{"compound": "NbVI6", "space_group": "P-31m", "method": "LDA", "remark": "doubtful", "volume per atom [A^3/atom]": 32}
{"compound": "Mg4Pt2PdIn", "space_group": "R-3m", "system": "on the lattice of Mg4Pt2PdAg", "method": "PBEsol", "electronic density of states near the Fermi level (within about 0.2 eV) [states/eV per atom]": 0.266, "G_Hill [GPa]": 40.54, "Young's modulus (Voigt–Reuss–Hill average) [GPa]": 109.6, "C11 [GPa]": 206.1, "C12 [GPa]": 94.16, "C13 [GPa]": 68.76}
{"compound": "orthorhombic Al4SSe4Te", "space_group": "Pmm2", "system": "(100) biaxial strain, ε = -1.5%", "method": "GW (G0W0@r²SCAN)", "theoretical band-gap energy [eV]": 3.8}
{"compound": "monoclinic AlAu2CuTe4", "space_group": "C2", "method": "PET-OMat-S (machine-learned potential)", "volume per atom [A^3/atom]": 29}
{"compound": "marcasite iron ditelluride", "method": "r²SCAN+rVV10", "volume per atom [A^3/atom]": 21, "experimental value": "volume 21.44 Å³/atom (diffraction)"}
{"compound": "orthorhombic Cu2HgO4Si", "space_group": "Pmn21", "method": "r2SCAN", "volume per atom [A^3/atom]": 12}
{"compound": "tetragonal Hg2MgTe4Zn", "space_group": "P-4m2", "system": "+0.5% axial strain in the [001] direction", "method": "r2SCAN", "m_e* [m0]": 0.07}
{"compound": "monoclinic O4PbPt", "space_group": "P2/m", "method": "WC", "incompressibility [GPa]": 127}
{"compound": "cubic BiIn2SbZr12", "space_group": "Fm-3", "method": "PBEsol", "volume per atom [A^3/atom]": 22}
{"compound": "tetragonal Ni4Pt5Rh", "space_group": "P4/mmm", "method": "SOGGA", "DOS spin polarization near E_F [%]": -29.72, "maximum spin magnetic moment on a single atom [μ_B]": 0.730}
{"compound": "rhombohedral CuScSeTe", "space_group": "R3m", "method": "r2SCAN", "volume per atom [A^3/atom]": 27}
{"compound": "rhombohedral O6PdY2Zn", "space_group": "R-3", "method": "PBEsol+DMFT", "largest local d moment surviving at long times in the paramagnet [μ_B]": 0.000, "maximum equal-time d-shell moment [μ_B]": 1.104}
{"compound": "monoclinic As4BaFe2O14", "space_group": "C2/c", "method": "PBEsol", "remark": "not the ground state", "enthalpy of formation [eV per atom]": -1.4}
{"compound": "tetragonal Cu3Ni5Ru", "space_group": "I-4m2", "method": "PET-OMat-S (machine-learned potential)", "volume per atom [A^3/atom]": 14}
{"compound": "trigonal AsCaO6P", "space_group": "P312", "method": "HSE06", "mass density [g/cm³]": 4.150, "mean nearest-neighbour distance [Å]": 1.793, "lattice parameter a [Å]": 4.681, "cell length c [Å]": 5.103, "mean bond length between the P site and its 6 nearest neighbours [Å]": 1.706}
{"compound": "orthorhombic H2PbSr3", "space_group": "Cmcm", "method": "HISS", "min. optical phonon freq. at Γ (imag. as negative) [cm-1]": 33.95}
{"compound": "tetragonal CrMo8", "space_group": "I4/mmm", "system": "(001) biaxial strain, ε = -2%", "method": "HSE12s", "electronic density of states near the Fermi level (within about 0.2 eV) [states/eV per atom]": 0.439}
{"compound": "CoNi2Ge", "space_group": "P4/mmm", "method": "PBEsol", "mass density [g/cm³]": 9.476, "mean nearest-neighbour distance [Å]": 2.462, "lattice parameter a [Å]": 3.481, "cell length c [Å]": 3.600, "mean bond length between the Ge site and its 12 nearest neighbours [Å]": 2.490}
{"compound": "C7H6N4Se3", "space_group": "P-1", "method": "r²SCAN+D3(BJ)", "hole conductivity effective mass (directional harmonic mean) [m0]": 3.354}
{"compound": "cubic MnOSr3", "space_group": "Pm-3m", "method": "PET-OMat-S (machine-learned potential)", "incompressibility [GPa]": 31}
{"compound": "ε-cobalt", "space_group": "P4132", "system": "(110) biaxial strain, ε = -4.5%", "method": "PET-OMat-S (machine-learned potential)", "volume per atom [A^3/atom]": 10, "experimental value": "unstrained Co (Fm-3m): volume 11.17 Å³/atom (diffraction)"}
{"compound": "monoclinic CdCl3", "space_group": "C2", "method": "r2SCAN", "remark": "doubtful: it relaxed to a cell whose proportions differ from the given one's by over 8%", "hole conductivity effective mass (directional harmonic mean) [m0]": 3.903}
{"compound": "orthorhombic MoReSe4", "space_group": "Cmm2", "method": "vdW-DF-cx", "theoretical band-gap energy [eV]": 0.0}
{"compound": "hexagonal AgCuTi", "space_group": "P6/mmm", "method": "PET-OMAD-S (machine-learned potential)", "G_Hill [GPa]": 40.12, "Young's modulus (Voigt–Reuss–Hill average) [GPa]": 109.2, "C11 [GPa]": 224.7, "C12 [GPa]": 125.9, "C13 [GPa]": 62.78, "C33 [GPa]": 236.1}